{"formula": "Sr2BiTaO6", "sg": "Amm2, orthorhombic", "case": "biaxial ε_∥ = -1%, (010) plane", "xc": "SevenNet-0 (machine-learned potential)", "E(ε) − E(0) [meV atom⁻¹]": 0.842, "average of the two in-plane principal stresses (tension taken as positive) [GPa]": -0.779}
{"formula": "ordered W0.5Mo0.5Co3", "sg": "P-6m2, hexagonal", "xc": "GGA-PBEsol", "near-Fermi-level density of states (DOS, window half-width ≈ 0.2 eV) [states/eV per atom]": 0.797, "spin polarisation in the vicinity of the Fermi level [%]": -2.93, "largest local spin magnetic moment μ_spin [μB]": 0.289}
{"formula": "Ho2FeSe4", "sg": "Fd-3m, cubic", "xc": "GGA-PBE", "E_form [eV per atom]": -1.56}
{"formula": "cadmium metasilicate", "sg": "R-3c, rhombohedral", "case": "using the MgSiO3 cell parameters", "xc": "GGA-PBE", "calculated lowest direct band-gap energy E_dir [eV]": 2.994, "experimental value": "unstrained CdSiO3 (P21/c): band gap 5.1 eV (powder, 10 K, synchrotron UV-VUV luminescence excitation edge)"}
{"formula": "Li2VO3", "sg": "Cc, monoclinic", "case": "spin polarization neglected", "xc": "revPBE", "remark": "doubtful: it includes the strain energy of another functional's geometry", "energy relative to the ferromagnetically initialized configuration [meV per V atom]": 153.2}
{"formula": "cubic zirconium oxide", "sg": "Fm-3m, cubic", "xc": "GGA-PBEsol", "elastic stiffness coefficient c44 [GPa]": 66.52, "Hill-averaged Poisson ratio": 0.311, "isotropic aggregate V_P [km s⁻¹]": 7.989, "shear sound speed (polycrystalline) [km s⁻¹]": 4.187, "Debye temperature from elastic constants [K]": 630.0, "experimental value": "C44 60 GPa (cubic, single crystal), Poisson's ratio 0.31 (cubic, 298 K); ZrO2 (phase not stated): longitudinal speed of sound 7020 m/s (ceramic, sample density 5.70 g/cm3), transverse speed of sound 3660 m/s (ceramic, sample density 5.70 g/cm3)"}
{"formula": "ordered AlP0.5As0.5", "sg": "P3m1, trigonal", "xc": "GGA-PBEsol", "V/N [Å³/atom]": 21.7}
{"formula": "Hf3V2N5", "sg": "R-3m, rhombohedral", "case": "+1% [0001] uniaxial strain", "xc": "GGA-PBE", "remark": "doubtful", "magnetic moment [Bohr magnetons per atom]": 0.13}